Simulation summary

Task: estimate the r2SCAN+rVV10 result for ordered MoS0.25Se0.25Te1.5 [P3m1, no. 156] (+1.6% biaxial strain in the (0001) plane).
Answer: lattice constant a 3.522 angstrom, cell parameter along the c axis 27.41 angstrom, ρ 7.110 g cm⁻³, mean nearest-neighbour distance 2.656 angstrom, distance from sulfur to the closest atom in its first coordination shell 2.475 angstrom and maximum distance from S to its first-shell neighbors 2.475 angstrom

Task: estimate the GGA-PBEsol result for tetragonal Sr$_2$ZrRuO$_6$ [#87] (+1% biaxial strain in the (001) plane).
Answer: lattice constant a 5.686 angstrom, cell parameter along the c axis 8.029 angstrom, ρ 5.931 g cm⁻³, mean nearest-neighbour distance 2.116 angstrom, distance from oxygen to the closest atom in its first coordination shell 1.964 angstrom and maximum distance from O to its first-shell neighbors 2.080 angstrom

Task: estimate the GGA-PBEsol result for rhombohedral CuSbSe$_2$ [#166].
Answer: lattice constant a 3.917 angstrom, cell parameter along the c axis 18.57 angstrom, ρ 6.930 g cm⁻³ and mean nearest-neighbour distance 2.682 angstrom

Task: estimate the r²SCAN result for orthorhombic Ti$_3$Mo$_5$N$_8$ [#25].
Answer: lattice constant a 2.863 angstrom, b lattice parameter 11.17 angstrom, cell parameter along the c axis 4.944 angstrom, ρ 7.725 g cm⁻³, mean nearest-neighbour distance 2.145 angstrom and distance from titanium to the closest atom in its first coordination shell 2.134 angstrom

Task: estimate the GGA-PBE result for rhombohedral ZrMoN$_2$ [#166].
Answer: lattice constant a 3.198 angstrom, cell parameter along the c axis 15.06 angstrom, ρ 8.036 g cm⁻³ and mean nearest-neighbour distance 2.228 angstrom

Task: estimate the GGA-PBEsol result for Fe7Co [P2/m] (-3% uniaxial strain along [010]).
Answer: lattice constant a 2.437 angstrom, b lattice parameter 3.831 angstrom, cell parameter along the c axis 9.275 angstrom, ρ 8.651 g cm⁻³, mean nearest-neighbour distance 2.383 angstrom and distance from cobalt to the closest atom in its first coordination shell 2.383 angstrom

Task: estimate the r2SCAN+rVV10 result for trigonal Ge$_2$InSbTe$_5$ [#156] (-0.8% uniaxial strain along [1-100]).
Answer: lattice constant a 4.185 angstrom, cell parameter along the c axis 17.48 angstrom, ρ 6.352 g cm⁻³, mean nearest-neighbour distance 2.893 angstrom, distance from indium to the closest atom in its first coordination shell 2.888 angstrom and maximum distance from In to its first-shell neighbors 3.097 angstrom
In the lab, unstrained Ge2InSbTe5 (trigonal, P-3m1) shows a density of 6.4356 g/cm³ (X-ray density from lattice parameters).

Task: estimate the GGA-PBEsol result for monoclinic Ir$_2$CoAl$_3$ [#12] (-1.2% uniaxial strain along [010]).
Answer: lattice constant a 12.45 angstrom, b lattice parameter 4.109 angstrom, cell parameter along the c axis 7.276 angstrom, ρ 11.41 g cm⁻³, mean nearest-neighbour distance 2.513 angstrom and distance from aluminum to the closest atom in its first coordination shell 2.490 angstrom

Task: estimate the PBE+U result for orthorhombic NaAgNi$_2$O$_3$ [#19].
Answer: lattice constant a 6.100 angstrom, b lattice parameter 6.224 angstrom and cell parameter along the c axis 9.860 angstrom

Task: estimate the GGA-PBE result for MnFe2Ni2 [I4mm] (+1% uniaxial strain along [001]).
Answer: lattice constant a 2.469 angstrom, cell parameter along the c axis 17.78 angstrom, ρ 8.698 g cm⁻³, mean nearest-neighbour distance 2.437 angstrom, distance from iron to the closest atom in its first coordination shell 2.388 angstrom and maximum distance from Fe to its first-shell neighbors 2.533 angstrom

Q: What does GGA-PBE give for tetragonal CaFe$_2$S$_4$ [#141] (at 3 GPa)?
A: The lattice constant a is 6.510 angstrom, the cell parameter along the c axis is 11.47 angstrom, the ρ is 3.827 g cm⁻³, the mean nearest-neighbour distance is 2.356 angstrom, the distance from sulfur to the closest atom in its first coordination shell is 2.316 angstrom and the maximum distance from S to its first-shell neighbors is 2.331 angstrom.

Task: estimate the GGA-PBE result for trigonal YGaAl$_2$N$_4$ [#156] (-3% uniaxial strain along [0001]).
Answer: lattice constant a 3.323 angstrom, cell parameter along the c axis 10.48 angstrom, ρ 4.451 g cm⁻³, mean nearest-neighbour distance 1.941 angstrom, distance from yttrium to the closest atom in its first coordination shell 2.118 angstrom and maximum distance from Y to its first-shell neighbors 2.315 angstrom

Task: estimate the PBE+D3(BJ) result for SnReS2Se2 [P3m1].
Answer: lattice constant a 3.488 angstrom, cell parameter along the c axis 11.88 angstrom, ρ 6.989 g cm⁻³ and mean nearest-neighbour distance 2.548 angstrom

Q: What does rev-vdW-DF2 give for Sn2Mo2SSe7 [P3m1] (+1.6% biaxial strain in the (11-20) plane)?
A: The lattice constant a is 3.507 angstrom, the cell parameter along the c axis is 26.42 angstrom, the ρ is 6.053 g cm⁻³, the mean nearest-neighbour distance is 2.642 angstrom, the distance from molybdenum to the closest atom in its first coordination shell is 2.478 angstrom and the maximum distance from Mo to its first-shell neighbors is 2.609 angstrom.

Task: estimate the GGA-PBEsol result for tetragonal Sc$_4$InN$_5$ [#139].
Answer: lattice constant a 3.185 angstrom, cell parameter along the c axis 22.66 angstrom, ρ 5.270 g cm⁻³ and mean nearest-neighbour distance 2.222 angstrom

Q: What does r²SCAN give for tetragonal Ge$_2$SiC [#115]?
A: The lattice constant a is 3.570 angstrom, the cell parameter along the c axis is 5.148 angstrom, the ρ is 4.692 g cm⁻³, the mean nearest-neighbour distance is 2.149 angstrom, the distance from germanium to the closest atom in its first coordination shell is 2.092 angstrom and the maximum distance from Ge to its first-shell neighbors is 2.321 angstrom.

Task: estimate the GGA-PBE result for WN [I4/mmm].
Answer: lattice constant a 2.834 angstrom, cell parameter along the c axis 12.25 angstrom, ρ 13.36 g cm⁻³, mean nearest-neighbour distance 2.090 angstrom and closest interatomic contact involving tungsten 2.090 angstrom
In the lab, WN (hexagonal, P-6m2) shows a density of 15940 kg/m³.

Task: estimate the GGA-PBE result for orthorhombic PrFeGe$_4$ [#51].
Answer: lattice constant a 7.481 angstrom, b lattice parameter 3.975 angstrom and cell parameter along the c axis 7.580 angstrom

Q: What does r²SCAN give for CsRbAg2F6 [I422]?
A: The lattice constant a is 6.250 angstrom, the cell parameter along the c axis is 8.703 angstrom, the ρ is 5.355 g cm⁻³ and the mean nearest-neighbour distance is 2.320 angstrom.

Task: estimate the PBE+U result for rhombohedral Sr$_3$NiRhO$_6$ [#167].
Answer: lattice constant a 9.674 angstrom and cell parameter along the c axis 11.17 angstrom
Measurements on Sr3NiRhO6 (R-3c) find a = 9.595, c = 11.062 Å (powder X-ray diffraction).

Q: What does GGA-PBE give for trigonal CrNiP$_8$ [#163]?
A: The lattice constant a is 6.146 angstrom and the cell parameter along the c axis is 8.615 angstrom.

Task: estimate the GGA-PBEsol result for Ba2MgCl4I2 [I4/mmm].
Answer: lattice constant a 7.937 angstrom, cell parameter along the c axis 10.35 angstrom, ρ 3.538 g cm⁻³, mean nearest-neighbour distance 2.671 angstrom, distance from magnesium to the closest atom in its first coordination shell 2.399 angstrom and maximum distance from Mg to its first-shell neighbors 2.399 angstrom

Task: estimate the GGA-PBE result for orthorhombic VMn$_5$As$_4$ [#36].
Answer: lattice constant a 3.486 angstrom, b lattice parameter 13.05 angstrom and cell parameter along the c axis 12.80 angstrom

Q: What does GGA-PBEsol give for HfCo2Si [P4/mmm] (-0.5% uniaxial strain along [110])?
A: The lattice constant a is 2.772 angstrom, the cell parameter along the c axis is 6.480 angstrom, the ρ is 10.82 g cm⁻³, the mean nearest-neighbour distance is 2.452 angstrom, the distance from hafnium to the closest atom in its first coordination shell is 2.740 angstrom and the maximum distance from Hf to its first-shell neighbors is 2.772 angstrom.

Q: What does GGA-PBE give for SiO2 [Pna21] (-1.5% biaxial strain in the (001) plane)?
A: The lattice constant a is 5.056 angstrom, the b lattice parameter is 7.003 angstrom, the cell parameter along the c axis is 5.091 angstrom, the ρ is 2.214 g cm⁻³, the mean nearest-neighbour distance is 1.625 angstrom and the distance from silicon to the closest atom in its first coordination shell is 1.625 angstrom.
In experiments on unstrained SiO2 (phase not stated), the density is 2.65 g/cm³ (crystalline).

Q: What does GGA-PBEsol give for orthorhombic Zr$_3$HfO$_8$ [#38] (+0.75% biaxial strain in the (001) plane)?
A: The lattice constant a is 3.606 angstrom, the b lattice parameter is 7.211 angstrom, the cell parameter along the c axis is 10.30 angstrom, the ρ is 7.196 g cm⁻³, the mean nearest-neighbour distance is 2.078 angstrom and the distance from oxygen to the closest atom in its first coordination shell is 2.068 angstrom.

Task: estimate the GGA-PBE result for monoclinic TaNbP$_4$ [#8] (+1.5% uniaxial strain along [100]).
Answer: lattice constant a 9.033 angstrom, b lattice parameter 3.283 angstrom, cell parameter along the c axis 7.549 angstrom, ρ 6.785 g cm⁻³, mean nearest-neighbour distance 2.479 angstrom and distance from niobium to the closest atom in its first coordination shell 2.581 angstrom

Q: What does r²SCAN give for a sheet of WSe2?
A: The lattice constant a is 3.314 angstrom, the mean nearest-neighbour distance is 2.534 angstrom, the geometric thickness (center to center of the outermost atoms) is 3.322 angstrom, the distance from selenium to the closest atom in its first coordination shell is 2.534 angstrom and the maximum distance from Se to its first-shell neighbors is 2.534 angstrom.

Q: What does GGA-PBE give for orthorhombic ZrTi$_2$Si$_2$Ge [#65] (at 15 GPa)?
A: The lattice constant a is 3.664 angstrom, the b lattice parameter is 4.270 angstrom, the cell parameter along the c axis is 11.25 angstrom, the ρ is 5.958 g cm⁻³ and the mean nearest-neighbour distance is 2.580 angstrom.

Q: What does GGA-PBEsol give for monoclinic GeSeO$_4$ [#10] (at 7.5 GPa)?
A: The lattice constant a is 4.574 angstrom, the b lattice parameter is 2.968 angstrom, the cell parameter along the c axis is 4.541 angstrom, the ρ is 5.808 g cm⁻³, the mean nearest-neighbour distance is 1.912 angstrom and the avg. NN distance at the Ge site (6 neighbors) is 1.901 angstrom.

Q: What does GGA-PBE give for trigonal CdHgBeTe$_3$ [#156] (-0.75% uniaxial strain along [1-100])?
A: The lattice constant a is 4.432 angstrom, the cell parameter along the c axis is 11.05 angstrom, the ρ is 6.193 g cm⁻³, the mean nearest-neighbour distance is 2.652 angstrom, the distance from tellurium to the closest atom in its first coordination shell is 2.424 angstrom and the maximum distance from Te to its first-shell neighbors is 2.836 angstrom.

Task: estimate the GGA-PBE result for tetragonal KLaRu$_2$O$_6$ [#123] (+2.4% uniaxial strain along [001]).
Answer: lattice constant a 3.967 angstrom, cell parameter along the c axis 7.919 angstrom, ρ 6.343 g cm⁻³, mean nearest-neighbour distance 2.126 angstrom, distance from oxygen to the closest atom in its first coordination shell 1.916 angstrom and maximum distance from O to its first-shell neighbors 2.044 angstrom